[GGA-PBEsol] Co4Pd3Ni in No. 38: lattice constant a = 2.608 Å, lattice constant b = 14.35 Å, lattice constant c = 5.186 Å, density = 10.50 g/cm³, mean distance to the nearest neighbour = 2.491 Å, shortest distance from Pd to its first shell of neighbours = 2.453 Å
[GGA-PBEsol] In2AlGaO6 in No. 187: lattice constant a = 3.293 Å, lattice constant c = 11.98 Å, density = 6.230 g/cm³, mean distance to the nearest neighbour = 1.964 Å
[GGA-PBE] Cu2CdGeTe4 in No. 82: lattice constant a = 6.184 Å, lattice constant c = 12.40 Å, density = 5.759 g/cm³, mean distance to the nearest neighbour = 2.633 Å, shortest distance from Ge to its first shell of neighbours = 2.697 Å, longest distance from Ge to its first shell of neighbours = 2.697 Å [experiment: Cu2CdGeTe4 (tetragonal, I-42m): density 6.05 g/cm³]
[GGA-PBEsol] GaAlAs2 in F-43m: lattice constant a = 11.35 Å, density = 4.484 g/cm³, mean distance to the nearest neighbour = 2.455 Å
[GGA-PBE] MgZn2N2 in No. 164: lattice constant a = 3.342 Å, lattice constant c = 5.826 Å, density = 5.394 g/cm³, mean distance to the nearest neighbour = 2.104 Å
[GGA-PBEsol] 4H-BaRuO3: lattice constant a = 5.703 Å, lattice constant c = 9.455 Å, density = 7.143 g/cm³, mean distance to the nearest neighbour = 2.159 Å, shortest distance from O to its first shell of neighbours = 1.982 Å, longest distance from O to its first shell of neighbours = 1.991 Å [experiment: a = 5.729, c = 9.5 Å (4H)]
[GGA-PBEsol] AgCu2AuSn2 in No. 107, at 3 GPa: lattice constant a = 4.061 Å, lattice constant c = 12.58 Å, density = 10.72 g/cm³, mean distance to the nearest neighbour = 2.650 Å, shortest distance from Cu to its first shell of neighbours = 2.610 Å, longest distance from Cu to its first shell of neighbours = 2.872 Å
[GGA-PBEsol] BaSrMo2O6 in No. 123, +2% biaxial strain in the (110) plane: lattice constant a = 3.998 Å, lattice constant c = 8.131 Å, density = 6.558 g/cm³, mean distance to the nearest neighbour = 2.161 Å, shortest distance from O to its first shell of neighbours = 1.998 Å, longest distance from O to its first shell of neighbours = 2.067 Å
[GGA-PBE] RbLaTi2O6 in No. 123: lattice constant a = 3.968 Å, lattice constant c = 7.899 Å, density = 5.556 g/cm³, mean distance to the nearest neighbour = 2.130 Å
[r2SCAN+D3(BJ)] WMoSe2Te2 in P-6m2, +0.5% biaxial strain in the (0001) plane: lattice constant a = 3.433 Å, lattice constant c = 13.53 Å, density = 8.335 g/cm³, mean distance to the nearest neighbour = 2.631 Å, shortest distance from W to its first shell of neighbours = 2.705 Å, longest distance from W to its first shell of neighbours = 2.705 Å
[GGA-PBE] double perovskite Cs2AgInBr6: lattice constant a = 11.21 Å, density = 4.562 g/cm³, mean distance to the nearest neighbour = 2.996 Å [experiment: a = 11 Å (cubic double perovskite, powder, XRD)]
[GGA-PBE] MgCd2Se3 in P3m1, P3m1 order with 33% unlike pairs: lattice constant a = 4.344 Å, lattice constant c = 21.19 Å, density = 4.663 g/cm³, mean distance to the nearest neighbour = 2.641 Å
[GGA-PBEsol] CdGeSe2, sheet: lattice constant a = 4.098 Å, mean distance to the nearest neighbour = 2.579 Å, height between the outermost atoms = 4.756 Å
[GGA-PBEsol] KNi2Se2 in No. 139, +1.6% biaxial strain in the (001) plane: lattice constant a = 3.938 Å, lattice constant c = 12.52 Å, density = 5.379 g/cm³, mean distance to the nearest neighbour = 2.549 Å, shortest distance from Se to its first shell of neighbours = 2.351 Å, longest distance from Se to its first shell of neighbours = 2.351 Å [experiment: unstrained KNi2Se2 (tetragonal ThCr2Si2-type, I4/mmm): a = 3.91, c = 13.414 Å (powder, diffraction)]
[DFT-LDA] MnVS4 in No. 65: lattice constant a = 7.662 Å, lattice constant b = 7.688 Å, lattice constant c = 3.173 Å, density = 4.160 g/cm³, mean distance to the nearest neighbour = 2.223 Å
[PBE+D3(BJ)] HfZrS4 in No. 164, -1.6% biaxial strain in the (0001) plane: lattice constant a = 3.559 Å, lattice constant c = 11.53 Å, density = 5.224 g/cm³, mean distance to the nearest neighbour = 2.536 Å, shortest distance from Hf to its first shell of neighbours = 2.532 Å, longest distance from Hf to its first shell of neighbours = 2.532 Å